{"formula": "Li2O4Rb2Rh", "sg": "C2/m", "xc": "HSE06", "theoretical bandgap energy [eV]": 1.61}
{"formula": "La2S6ScY", "sg": "P21/c", "xc": "r2SCAN shifted to the HSE06 gap", "refractive index (589 nm, nearly ⊥ ab plane)": 2.61, "refractive index at 589 nm in a direction 7° from the a axis": 2.63, "nb(589 nm)": 2.69}
{"formula": "Re3Si5Sm2", "sg": "P4/mnc", "xc": "r2SCAN", "N(EF) with SOC [per eV per atom]": 0.36}
{"formula": "Ge3Li2MnO8", "sg": "R-3m", "xc": "r2SCAN+U", "abs(CQ) for Mn [MHz]": 45.0, "highest zero-field quadrupole resonance frequency of the Mn nuclei [MHz]": 13.5, "Vzz at the Ge nucleus [×10²¹ V/m²]": 7.26, "asymmetry parameter η of the Ge EFG tensor": 0.18, "abs(CQ) for Ge [MHz]": 34.4, "highest zero-field quadrupole resonance frequency of the Ge nuclei [MHz]": 5.72}
{"formula": "SrTa3Se6", "sg": "P63/mcm", "xc": "r2SCAN+rVV10", "N(EF) with SOC [per eV per atom]": 0.37}
{"formula": "Pd5SbTl", "sg": "P4/mmm", "xc": "r2SCAN", "ωp [eV]": 3.15, "Fermi velocity vF (rms) [×10⁵ m/s]": 6.26, "figure of merit ρ0λ [×10⁻¹⁶ Ω m²]": 33.8, "min. plasma freq. [eV]": 3.01, "plasma frequency along the direction where it is highest [eV]": 3.39, "ρ × λ (best axis) [×10⁻¹⁶ Ω m²]": 28.0}
{"formula": "I2LiO8V", "sg": "P21/c", "xc": "r2SCAN + spin-orbit coupling", "spin splitting ΔEVB [meV]": 0.00, "k-linear spin-splitting coefficient of the valence band [eV Å]": 0.00, "conduction-band spin splitting [meV]": 0.00, "spin-splitting coefficient αCB [eV Å]": 0.00}
{"formula": "MnRu2Si", "sg": "P4/mmm", "xc": "r2SCAN", "shortest Ru–Mn distance [Å]": 2.55, "shortest Ru–Si distance [Å]": 2.55}
{"formula": "CmBO3", "sg": "Pnma", "xc": "r2SCAN shifted to the HSE06 gap", "a-axis refractive index at 589 nm": 1.86, "nb(589 nm)": 1.92, "real part of the refractive index for E ∥ c at 589 nm": 1.92}
{"formula": "Lu2O7Ti2", "sg": "P21", "xc": "r2SCAN", "conduction-band density-of-states effective mass [mₑ]": 4.9, "conduction-band effective DOS at room temperature [cm^-3]": 2.7e+20, "energy of the next conduction band above the lowest one [eV]": 0.03, "valence-band hole effective mass [mₑ]": 4.5, "effective hole mass for density of states calculations [mₑ]": 4.3, "NV (300 K) [cm^-3]": 2.2e+20}
{"formula": "MgPt2Sc", "sg": "Fm-3m", "xc": "r2SCAN", "reflectance at 450 nm [%]": 35, "reflectance at 550 nm [%]": 63, "reflectance at 633 nm [%]": 80, "reflectance at 650 nm [%]": 82}
{"formula": "La3Co4P4", "sg": "Immm", "xc": "r2SCAN", "PDOS(EF) of lanthanum 5d orbitals per eV per atom of La": 0.56, "PDOS(EF) of lanthanum 4f orbitals per eV per atom of La": 0.088, "PDOS(EF) of cobalt 3d orbitals per eV per atom of Co": 1.05, "PDOS(EF) of phosphorus 3p orbitals per eV per atom of P": 0.30}
{"formula": "HfCoGe", "sg": "Pnma", "xc": "r2SCAN", "Vzz at the Hf nucleus [×10²¹ V/m²]": -9.80, "asymmetry parameter η of the Hf EFG tensor": 0.40, "abs(CQ) for Hf [MHz]": 798, "highest zero-field quadrupole resonance frequency of the Hf nuclei [MHz]": 168, "Vzz at the Co nucleus [×10²¹ V/m²]": -3.82, "asymmetry parameter η of the Co EFG tensor": 0.97}
{"formula": "RhVZn", "sg": "P4/nmm", "xc": "r2SCAN", "Vzz at the V nucleus [×10²¹ V/m²]": 0.69, "asymmetry parameter η of the V EFG tensor": 0.00, "abs(CQ) for V [MHz]": 0.864, "highest zero-field quadrupole resonance frequency of the V nuclei [MHz]": 0.185, "Vzz at the Rh nucleus [×10²¹ V/m²]": -5.25, "asymmetry parameter η of the Rh EFG tensor": 0.00}
{"formula": "hcp Pd", "xc": "r2SCAN", "remark": "metallic, and in good metals electrons carry most of the heat", "electronic contribution to the thermal conductivity at room temperature (Wiedemann–Franz law) [W m⁻¹ K⁻¹]": 47, "K/G": 3.55, "longitudinal sound velocity [km s⁻¹]": 4.62, "shear sound velocity [km s⁻¹]": 2.09, "mean sound velocity vm [km s⁻¹]": 2.36, "Debye temperature θD [K]": 284, "theoretical minimum κL [W m⁻¹ K⁻¹]": 0.80, "expt.": "Pd (Fm-3m): longitudinal speed of sound 4.68 km/s (polycrystal), Debye temperature 274 K (low-temperature value); Pd (fcc, Fm-3m): transverse speed of sound 1900 m/s"}
{"formula": "Co3Fe2Ir2", "sg": "C2/m", "xc": "r2SCAN", "average Bader charge of Fe [e]": 0.52, "average Bader charge of Co [e]": 0.10, "average Bader charge of Ir [e]": -0.68}